Calculated properties

compound & symmetry & system & theory & remark & result & observed \\
\hline
Ga$_6$AsP$_5$ & No. 146 & - & WC & - & formation energy from the elements -0.4 eV per atom & - \\
stishovite (silica) & - & rhenium-for-silicon substitution, 1 out of 16 & vdW-DF-cx & doubtful: it includes the strain energy of another functional's geometry & energy of substitution 6.0 eV & - \\
Sr$_3$Ag$_9$Zn$_2$ & No. 71 & - & v2-sregTM & - & DOS near E$_F$ (about ±0.4 eV) 0.392 states/eV per atom & - \\
Ge$_9$C & No. 8 & - & r²SCAN & - & DOS near E$_F$ (about ±0.2 eV) 0.044 states/eV per atom & - \\
ordered ZnS$_{0.5}$Se$_{0.25}$Te$_{0.25}$ & No. 115 & arsenic-for-sulfur substitution, 1 out of 8 & rev-vdW-DF2 & doubtful: it includes the strain energy of another functional's geometry & energy of substitution 2.2 eV & - \\
Zr4WZn3 & P4/mmm & (110) surface, 9.5 Å film & GGA-PBEsol & - & E$_{surf}$ 2.0 J/m2 & - \\
IrCo2Al4 & R-3m & (0001) surface, 19.4 Å film & r²SCAN & - & E$_{vac}$ − E$_F$ 4.6 eV & - \\
orthorhombic mercuric oxide & - & - & rev-vdW-DF2 & - & mean atomic volume 17 A^3/atom & volume 16.07 Å³/atom (diffraction) \\
Zr$_3$NbSi$_4$C$_8$ & No. 6 & - & r2SCAN+D3(BJ)-ATM+SOC & - & DOS near E$_F$ (about ±0.4 eV) 0.215 states/eV per atom & - \\
SnGeSi$_{10}$ & No. 156 & aluminum-for-silicon substitution (site 9 of 10), 1 out of 40 & HSE & doubtful & energy of substitution 0.5 eV & - \\
(100) EuGa$_2$Al$_2$ surface & No. 139 & slab thickness = 4.2 Å & HSE & - & calculated band gap 0.0 eV & - \\
ordered Cd$_{0.125}$Zn$_{0.875}$Te & No. 8 & aluminum-for-zinc substitution (site 6 of 7), 1 out of 21 & optPBE-vdW & doubtful: it includes the strain energy of another functional's geometry & energy of substitution 0.8 eV & - \\
YCuP & No. 187 & - & r2SCAN+SOC & - & calculated band gap 0.0 eV & - \\
(010) CrRu$_5$ surface & No. 8 & slab thickness = 5.3 Å & GGA-PBEsol & - & E$_{vac}$ − E$_F$ 4.6 eV & - \\
(010) Cd$_2$ZnS$_2$Te surface & No. 8 & slab thickness = 8.3 Å & HSE & - & VBM depth below vacuum 6.3 eV & - \\
TeOSe & No. 11 & neutral oxygen vacancy, relative to the pure elements, supercell of 24 atoms & LDA & doubtful: it includes the strain energy of another functional's geometry & formation enthalpy 2.5 eV & - \\